Relaxed structures from a DFT study of interstitial B in Y3Al5O12 (Ia-3d)

They can include metastable forms and reference structures, such as a clean host or a free molecule. Learned potentials proposed many of the starting structures, and made any amorphous part.

A periodic cell (Al20BO48Y12, charge -3), relaxed in r2SCAN with forces of up to 0.32 eV/Å left:
81
Lattice="6.0052 6.0052 -6.0052 6.0052 6.0052 6.0052 6.0052 -6.0052 -6.0052" pbc="T T T"
O 11.738 0.593 -10.154
Al 10.507 -0.009 -9.039
Al 14.982 2.983 -9.017
Al 8.949 3.018 -8.942
O 13.219 2.351 -8.654
O 9.367 1.184 -8.387
Al 12.026 2.999 -7.535
O 8.423 3.337 -7.198
O 7.809 -0.376 -6.605
O 6.918 -4.262 -6.42
O 11.439 1.773 -6.392
O 12.581 4.231 -6.406
Y 15.113 4.71 -6.073
Al 8.994 -1.528 -6.01
Al 6.035 -0.025 -5.983
Y 9.024 1.473 -5.999
Al 9.026 4.474 -6.006
Al 6.114 5.878 -6.026
Al 11.973 5.987 -5.985
O 6.641 1.738 -5.644
O 10.227 -0.386 -5.46
O 7.839 5.575 -5.349
O 13.607 6.417 -5.252
O 8.428 -2.658 -4.793
O 14.407 2.646 -4.785
O 9.588 3.342 -4.812
Y 5.864 -3.156 -4.613
Al 6.051 2.922 -4.482
Y 12.065 3.005 -4.516
O 6.377 -0.584 -4.191
O 12.418 0.597 -4.234
O 11.574 5.342 -4.204
O 8.607 1.197 -3.638
O 9.381 7.183 -3.58
O 15.375 4.758 -3.549
O 4.811 2.369 -3.365
O 7.231 3.584 -3.372
O 13.153 8.4 -3.286
Y 10.522 -0.053 -3.018
Y 4.528 -0.02 -3.016
Al 7.521 -0.013 -2.958
Al 9.004 2.95 -3.001
Al 14.989 2.99 -3
Y 7.524 5.981 -2.97
Al 10.5 5.962 -2.972
Y 13.491 5.955 -2.99
O 10.806 2.383 -2.838
O 4.784 -2.432 -2.64
O 13.177 3.556 -2.593
O 8.593 -1.297 -2.468
O 2.685 1.212 -2.438
O 9.391 4.737 -2.373
O 6.365 0.596 -1.761
O 5.643 5.384 -1.789
O 11.635 6.583 -1.78
Al 11.89 2.846 -1.453
Y 5.984 3.015 -1.491
Y 11.946 8.981 -1.486
O 8.202 2.706 -1.192
O 3.605 3.356 -1.217
O 9.627 8.623 -1.225
O 4.212 -0.39 -0.617
B 10.295 0.567 -0.638
O 7.819 6.354 -0.596
O 10.6 2.042 -0.463
O 11.483 4.266 -0.355
Y 3.019 1.485 0.012
Y 9.067 4.455 -0.001
Al 6.018 5.993 0.005
Al 9.011 7.533 0.01
Al 8.819 1.548 0.083
O 5.371 1.797 0.382
O 6.584 4.221 0.414
O 11.505 10.129 0.405
O 10.234 6.395 0.606
O 9.337 2.697 1.365
Al 5.993 2.99 1.527
O 8.683 4.822 2.413
O 4.762 3.583 2.631
Al 7.547 6.015 2.982
O 6.535 5.263 4.175

A periodic cell (Al20BO48Y12, charge -2, net moment 1 μB), relaxed in HSE06:
81
Lattice="6.0052 6.0052 -6.0052 6.0052 6.0052 6.0052 6.0052 -6.0052 -6.0052" pbc="T T T"
Al 12.004 0.04 -11.945
O 11.637 0.66 -10.169
Al 8.998 -2.961 -8.901
Al 10.533 0.023 -8.941
Al 8.998 3.067 -8.915
O 13.21 2.449 -8.577
O 9.379 1.234 -8.356
Al 12.028 3.081 -7.439
O 8.365 3.403 -7.158
O 7.72 -0.354 -6.651
O 6.583 -4.155 -6.319
O 11.46 1.847 -6.336
O 12.607 4.25 -6.268
Y 9.081 1.46 -6.046
Al 5.99 0.037 -5.938
Al 8.967 4.535 -5.947
Y 15.012 4.508 -5.935
Al 12.005 6.047 -5.947
Al 8.941 -1.328 -5.768
O 10.395 -0.392 -5.788
O 6.59 1.81 -5.569
O 7.78 5.705 -5.361
O 13.818 6.287 -5.196
O 9.574 3.344 -4.765
O 8.349 -2.598 -4.689
O 14.417 2.646 -4.73
Al 5.984 3.035 -4.466
Y 12.034 3.011 -4.458
Y 5.984 -2.923 -4.435
O 8.7 0.164 -4.318
O 12.32 0.648 -4.151
O 11.628 5.459 -4.162
O 6.263 -0.61 -4.132
O 9.381 7.346 -3.59
O 7.211 3.748 -3.463
O 15.416 4.803 -3.51
O 4.786 2.442 -3.302
O 13.215 8.45 -3.318
Al 7.531 0.038 -2.974
Al 9.01 3.31 -3.009
Y 7.521 6.094 -2.988
Al 10.54 6.176 -2.998
Al 8.994 -2.917 -2.926
Y 4.477 0.023 -2.931
Y 13.507 5.992 -2.914
Y 10.388 0.156 -2.837
O 10.819 2.509 -2.638
O 13.213 3.642 -2.61
O 4.776 -2.336 -2.51
O 8.467 1.593 -2.457
O 9.418 4.982 -2.441
O 2.6 1.252 -2.343
O 8.605 -1.211 -2.181
O 5.761 5.432 -1.841
O 6.284 0.523 -1.729
O 11.639 6.71 -1.748
Y 5.948 3.14 -1.456
Al 12.002 3.062 -1.455
Y 11.999 9.046 -1.453
B 8.336 2.453 -1.265
O 9.623 8.643 -1.154
O 3.496 3.426 -1.1
O 7.817 6.407 -0.564
O 4.174 -0.329 -0.495
O 10.234 0.364 -0.446
O 11.388 4.262 -0.333
Y 8.976 4.444 -0.01
Al 6.075 6.046 0.009
Y 2.997 1.595 0.053
Al 9.024 7.514 0.062
Al 9.037 1.465 0.311
O 5.393 1.85 0.421
O 6.654 4.274 0.441
O 11.391 10.237 0.4
O 10.213 6.385 0.657
O 9.689 2.68 1.41
Al 6.01 3.072 1.545
O 8.602 4.829 2.493
O 4.782 3.693 2.679
Al 7.46 6.046 3.057
O 6.337 5.456 4.281

A periodic cell (Al20BO48Y12, charge -3), relaxed in HSE06 with forces of up to 0.12 eV/Å left:
81
Lattice="6.0052 6.0052 -6.0052 6.0052 6.0052 6.0052 6.0052 -6.0052 -6.0052" pbc="T T T"
Al 12 0.039 -11.943
O 11.641 0.653 -10.168
Al 8.999 -2.957 -8.889
Al 10.536 0.02 -8.937
Al 9 3.066 -8.906
O 13.206 2.454 -8.583
O 9.385 1.232 -8.342
Al 12.034 3.085 -7.44
O 8.364 3.398 -7.142
O 7.715 -0.336 -6.656
O 6.57 -4.159 -6.321
O 11.466 1.851 -6.341
O 12.616 4.252 -6.268
Y 9.078 1.463 -6.034
Al 5.982 0.038 -5.937
Al 8.969 4.53 -5.928
Y 15.013 4.515 -5.932
Al 12.014 6.056 -5.946
Al 8.931 -1.321 -5.773
O 10.378 -0.369 -5.816
O 6.584 1.809 -5.564
O 7.778 5.709 -5.369
O 13.835 6.297 -5.211
O 9.591 3.341 -4.755
O 8.342 -2.594 -4.691
O 14.42 2.642 -4.73
Al 5.99 3.036 -4.454
Y 12.053 3.001 -4.465
Y 5.972 -2.925 -4.438
O 8.699 0.138 -4.321
O 12.328 0.645 -4.161
O 11.646 5.472 -4.166
O 6.26 -0.607 -4.128
O 9.375 7.356 -3.597
O 7.234 3.755 -3.487
O 15.412 4.805 -3.509
O 4.785 2.443 -3.299
O 13.212 8.45 -3.307
Al 7.526 0.05 -2.969
Al 9.056 3.295 -2.959
Y 7.527 6.065 -2.979
Al 10.55 6.199 -3.016
Al 8.986 -2.913 -2.927
Y 4.469 0.025 -2.941
Y 13.515 6.002 -2.919
Y 10.374 0.172 -2.831
O 10.86 2.464 -2.684
O 13.205 3.647 -2.607
O 4.778 -2.33 -2.5
O 8.443 1.579 -2.474
O 9.444 5.001 -2.474
O 2.592 1.254 -2.344
O 8.597 -1.212 -2.178
O 5.762 5.415 -1.851
O 11.639 6.725 -1.755
O 6.263 0.505 -1.726
Al 11.977 3.055 -1.458
Y 6.002 3.104 -1.442
Y 11.993 9.047 -1.447
B 8.348 2.522 -1.256
O 9.617 8.64 -1.152
O 3.456 3.431 -1.091
O 7.808 6.413 -0.59
O 4.17 -0.331 -0.48
O 10.234 0.345 -0.449
O 11.418 4.273 -0.333
Y 8.955 4.371 -0.052
Al 6.073 6.041 0.008
Y 2.995 1.6 0.053
Al 9.02 7.499 0.059
Al 9.046 1.506 0.259
O 5.379 1.845 0.438
O 11.391 10.232 0.406
O 6.609 4.307 0.471
O 10.213 6.387 0.663
O 9.694 2.662 1.441
Al 6.012 3.073 1.546
O 8.6 4.822 2.531
O 4.778 3.686 2.685
Al 7.454 6.041 3.057
O 6.33 5.454 4.28

A periodic cell (Al20BO48Y12, charge -2, net moment 1 μB), relaxed in DD-RSH-CAM with forces of up to 0.12 eV/Å left:
81
Lattice="6.0052 6.0052 -6.0052 6.0052 6.0052 6.0052 6.0052 -6.0052 -6.0052" pbc="T T T"
Al 12.004 0.038 -11.943
O 11.638 0.645 -10.168
Al 9 -2.962 -8.899
Al 10.535 0.021 -8.939
Al 8.998 3.068 -8.915
O 13.208 2.465 -8.579
O 9.38 1.229 -8.366
Al 12.028 3.078 -7.438
O 8.382 3.399 -7.157
O 7.717 -0.348 -6.637
O 6.569 -4.149 -6.313
O 11.473 1.85 -6.331
O 12.596 4.242 -6.264
Y 9.082 1.454 -6.051
Al 5.984 0.038 -5.937
Al 8.967 4.534 -5.949
Y 15.01 4.504 -5.939
Al 12.006 6.042 -5.949
Al 8.94 -1.327 -5.773
O 10.385 -0.389 -5.809
O 6.563 1.812 -5.575
O 7.782 5.705 -5.375
O 13.827 6.285 -5.198
O 9.557 3.346 -4.765
O 8.365 -2.593 -4.692
O 14.429 2.647 -4.733
Al 5.979 3.035 -4.468
Y 12.043 3.011 -4.458
Y 5.983 -2.918 -4.43
O 8.714 0.162 -4.314
O 11.632 5.48 -4.162
O 6.266 -0.596 -4.132
O 12.316 0.641 -4.146
O 9.375 7.344 -3.581
O 7.202 3.74 -3.465
O 15.418 4.803 -3.492
O 4.791 2.453 -3.296
O 13.215 8.463 -3.317
Al 7.541 0.043 -2.982
Al 9.001 3.316 -3.017
Y 7.516 6.098 -2.991
Al 10.536 6.177 -3.003
Al 8.995 -2.917 -2.928
Y 4.486 0.021 -2.93
Y 13.51 5.984 -2.912
Y 10.389 0.173 -2.821
O 10.828 2.526 -2.641
O 13.215 3.631 -2.61
O 4.778 -2.349 -2.509
O 8.472 1.603 -2.459
O 9.409 4.986 -2.474
O 2.604 1.25 -2.357
O 8.617 -1.204 -2.195
O 5.767 5.443 -1.845
O 11.637 6.696 -1.756
O 6.29 0.494 -1.731
Al 12.005 3.065 -1.454
Y 5.942 3.156 -1.452
Y 11.996 9.044 -1.458
B 8.34 2.448 -1.267
O 9.605 8.64 -1.152
O 3.486 3.417 -1.097
O 4.17 -0.328 -0.487
O 7.813 6.401 -0.547
O 10.236 0.358 -0.424
O 11.4 4.26 -0.332
Y 8.971 4.444 -0.001
Al 6.066 6.044 0.01
Y 3.001 1.595 0.056
Al 9.02 7.51 0.062
Al 9.042 1.461 0.316
O 5.409 1.852 0.418
O 6.636 4.274 0.445
O 11.403 10.231 0.395
O 10.205 6.379 0.641
O 9.674 2.682 1.412
Al 6.01 3.069 1.548
O 8.606 4.834 2.514
O 4.785 3.67 2.684
Al 7.46 6.048 3.057
O 6.336 5.477 4.281

A periodic cell (Al20BO48Y12, charge -3), relaxed in DD-RSH-CAM with forces of up to 0.10 eV/Å left:
81
Lattice="6.0052 6.0052 -6.0052 6.0052 6.0052 6.0052 6.0052 -6.0052 -6.0052" pbc="T T T"
Al 11.999 0.038 -11.94
O 11.64 0.64 -10.165
Al 9.001 -2.958 -8.885
Al 10.537 0.019 -8.933
Al 8.998 3.068 -8.904
O 13.204 2.472 -8.586
O 9.384 1.227 -8.352
Al 12.033 3.083 -7.44
O 8.38 3.395 -7.139
O 7.714 -0.328 -6.641
O 6.554 -4.152 -6.316
O 11.479 1.854 -6.337
O 12.604 4.244 -6.266
Y 9.081 1.458 -6.036
Al 5.978 0.039 -5.936
Al 8.97 4.531 -5.93
Y 15.01 4.51 -5.934
Al 12.015 6.05 -5.95
Al 8.929 -1.321 -5.776
O 10.368 -0.368 -5.843
O 6.559 1.812 -5.57
O 7.777 5.707 -5.382
O 13.842 6.295 -5.212
O 9.575 3.343 -4.755
O 8.357 -2.591 -4.691
O 14.433 2.64 -4.733
Al 5.983 3.037 -4.457
Y 12.068 2.997 -4.468
Y 5.969 -2.917 -4.434
O 8.715 0.129 -4.319
O 12.324 0.636 -4.157
O 11.65 5.496 -4.167
O 6.264 -0.591 -4.127
O 9.369 7.353 -3.59
O 7.219 3.747 -3.485
O 15.414 4.804 -3.489
O 4.791 2.452 -3.29
O 13.21 8.464 -3.306
Al 7.539 0.056 -2.977
Al 9.049 3.301 -2.97
Y 7.523 6.067 -2.982
Al 10.546 6.199 -3.021
Al 8.988 -2.916 -2.929
Y 4.475 0.02 -2.942
Y 13.515 5.994 -2.917
Y 10.375 0.192 -2.813
O 10.872 2.482 -2.692
O 13.207 3.637 -2.61
O 4.779 -2.343 -2.5
O 8.45 1.586 -2.477
O 9.437 5.003 -2.509
O 2.596 1.253 -2.358
O 8.61 -1.207 -2.191
O 5.767 5.428 -1.852
O 11.637 6.712 -1.762
O 6.27 0.48 -1.729
Al 11.98 3.06 -1.459
Y 11.99 9.044 -1.453
Y 6.004 3.117 -1.438
B 8.36 2.516 -1.258
O 3.447 3.419 -1.087
O 9.6 8.639 -1.149
O 7.806 6.407 -0.574
O 4.167 -0.329 -0.473
O 10.235 0.342 -0.426
O 11.432 4.272 -0.332
Y 8.951 4.369 -0.049
Al 6.063 6.037 0.004
Y 2.995 1.597 0.06
Al 9.017 7.494 0.057
Al 9.048 1.5 0.271
O 5.391 1.847 0.432
O 11.402 10.228 0.4
O 6.587 4.305 0.472
O 10.21 6.384 0.648
O 9.678 2.667 1.443
Al 6.009 3.07 1.548
O 8.602 4.827 2.556
O 4.78 3.662 2.69
Al 7.454 6.044 3.059
O 6.328 5.477 4.282

A periodic cell (Al20BO48Y12, charge -1), relaxed in DD-RSH-CAM with forces of up to 0.10 eV/Å left:
81
Lattice="6.0052 6.0052 -6.0052 6.0052 6.0052 6.0052 6.0052 -6.0052 -6.0052" pbc="T T T"
O 11.665 0.569 -10.232
Al 10.525 -0.005 -9.02
O 13.227 2.433 -8.676
O 9.374 1.187 -8.418
Al 12.028 3.014 -7.53
O 8.4 3.372 -7.268
O 7.788 -0.369 -6.621
O 6.555 -4.2 -6.405
O 11.434 1.803 -6.402
O 12.621 4.21 -6.4
Al 8.995 4.524 -6.085
Al 9.006 -1.485 -6.02
Al 11.999 0.034 -6.012
Y 8.985 1.503 -6.047
Y 15.049 4.461 -6.043
O 6.583 1.775 -5.7
O 7.805 5.672 -5.503
O 10.176 -0.309 -5.428
O 13.891 6.192 -5.289
O 9.594 3.388 -4.896
O 8.417 -2.627 -4.825
O 14.449 2.621 -4.823
Al 5.973 2.99 -4.578
Y 6.019 -2.997 -4.526
Y 12.048 3.005 -4.546
O 11.646 5.414 -4.258
O 6.369 -0.592 -4.241
O 12.385 0.645 -4.235
O 8.61 1.229 -3.673
O 7.167 3.734 -3.581
O 15.436 4.753 -3.578
O 9.351 7.227 -3.639
O 4.81 2.379 -3.396
O 13.243 8.411 -3.413
Al 8.96 3.115 -3.189
Al 10.522 6.045 -3.073
Al 3.021 -3 -3.001
Y 4.524 0.001 -3.001
Al 7.517 -0.003 -3.042
Y 10.51 0.07 -3.02
Y 7.515 6.006 -3.016
Y 13.526 5.953 -3.024
O 10.83 2.424 -2.777
O 13.219 3.589 -2.662
O 4.809 -2.381 -2.62
O 8.681 -1.193 -2.461
O 9.402 4.832 -2.513
O 2.647 1.21 -2.441
O 6.402 0.546 -1.804
O 5.647 5.444 -1.802
O 11.653 6.598 -1.847
Y 12.007 8.997 -1.582
Al 11.957 2.997 -1.548
Y 5.975 3.111 -1.528
B 8.412 2.538 -1.288
O 9.594 8.611 -1.26
O 3.572 3.388 -1.234
O 4.217 -0.37 -0.649
O 7.814 6.359 -0.622
O 10.262 0.275 -0.525
O 11.422 4.229 -0.4
O 7.61 2.383 -0.228
Al 6.019 -0.004 -0.02
Y 3.022 1.514 -0.027
Y 9.06 4.491 0.006
Al 12.013 6.005 -0.041
Al 9.015 7.488 -0.038
Al 9.122 1.411 0.224
O 11.409 10.175 0.272
O 5.297 1.758 0.357
O 6.456 4.34 0.399
O 10.226 6.359 0.552
O 9.723 2.629 1.333
Al 6.042 2.977 1.414
O 8.658 4.806 2.373
O 4.812 3.554 2.592
Al 3.027 3.008 2.953
Al 7.512 6.016 2.955
Al 9.018 8.998 2.984
O 6.371 5.425 4.154
Al 6.023 5.985 5.973

A periodic cell (Al20BO48Y12, charge -2, atomic moments summing to 0.7 μB), relaxed in r2SCAN:
81
Lattice="6.0052 6.0052 -6.0052 6.0052 6.0052 6.0052 6.0052 -6.0052 -6.0052" pbc="T T T"
O 11.682 0.682 -10.418
Al 10.476 0.029 -9.313
O 13.273 2.382 -8.671
O 9.38 1.229 -8.558
Al 12.071 2.997 -7.552
O 8.458 3.339 -7.286
O 7.796 -0.412 -6.826
O 6.671 -4.236 -6.501
O 10.6 -0.546 -6.55
O 11.519 1.805 -6.376
O 12.65 4.209 -6.4
Y 9.161 1.381 -6.163
Al 6.092 -0.014 -6.082
Al 9.048 4.458 -6.058
Y 15.002 4.5 -6.093
Al 9.049 -1.482 -6.036
O 6.699 1.775 -5.679
O 7.828 5.596 -5.492
O 13.809 6.411 -5.495
O 8.398 -2.744 -4.874
O 9.657 3.317 -4.852
O 14.464 2.616 -4.844
O 9.17 -0.316 -4.687
Y 6.082 -3.023 -4.573
Al 6.076 3.005 -4.549
Y 12.023 3.025 -4.549
O 6.412 -0.659 -4.321
O 11.651 5.409 -4.281
O 12.354 0.568 -4.245
O 15.301 4.805 -3.805
O 9.394 7.215 -3.66
O 4.848 2.39 -3.432
O 7.28 3.652 -3.45
O 13.244 8.39 -3.407
Al 7.678 -0.067 -3.238
O 8.61 1.39 -3.232
Y 4.596 -0.005 -3.056
Al 10.519 6.022 -3.065
Y 13.518 6.004 -3.073
Y 10.469 0.073 -2.961
Al 9.048 3.075 -3.012
Y 7.45 5.976 -2.995
O 4.849 -2.424 -2.683
O 10.85 2.453 -2.667
O 13.261 3.598 -2.735
O 2.669 1.175 -2.507
O 8.647 -1.291 -2.355
O 9.415 4.814 -2.438
O 6.434 0.492 -1.9
O 11.644 6.621 -1.845
B 5.463 5.325 -1.743
Al 12.088 3.02 -1.568
Y 12.051 8.997 -1.551
Y 6.135 2.95 -1.548
O 3.53 3.279 -1.278
O 9.713 8.634 -1.26
O 8.434 2.756 -1.166
O 4.258 -0.407 -0.66
O 10.245 0.376 -0.65
O 7.979 6.421 -0.567
O 11.456 4.206 -0.435
Al 6.047 -0.009 -0.104
Y 3.027 1.473 -0.07
Al 9.031 1.526 -0.066
Y 9.096 4.519 -0.019
Al 6.31 6.008 0.006
Al 9.177 7.538 -0.008
O 5.444 1.779 0.305
O 11.45 10.215 0.319
O 6.749 4.215 0.465
O 10.35 6.384 0.584
O 9.667 2.627 1.165
Al 6.036 2.982 1.463
O 8.703 4.775 2.358
O 4.809 3.592 2.562
Al 3.039 2.989 2.936
Al 9.048 2.997 2.938
Al 7.536 5.964 2.944
Al 9.049 9 2.943
O 6.409 5.363 4.159
Al 6.068 5.995 5.914
